How well do first-principles methods describe NaAgC2 (P4/mmm)?

Highest zone-center phonon (calculated without LO-TO splitting). In the lab it is 1965 cm⁻¹ (powder, Raman). Calculations give 1974 cm⁻¹ with optB86b-vdW, 1930 cm⁻¹ with MACE-MPA-0 (machine-learned potential), 2059 cm⁻¹ with PBE0, 1976 cm⁻¹ with PET-OMAD-S (machine-learned potential), 1987 cm⁻¹ with DFT-PBEsol, 1964 cm⁻¹ with vdW-DF2, 2018 cm⁻¹ with PET-MAD-S 1.6 (machine-learned potential) and 2006 cm⁻¹ with DFT (LDA).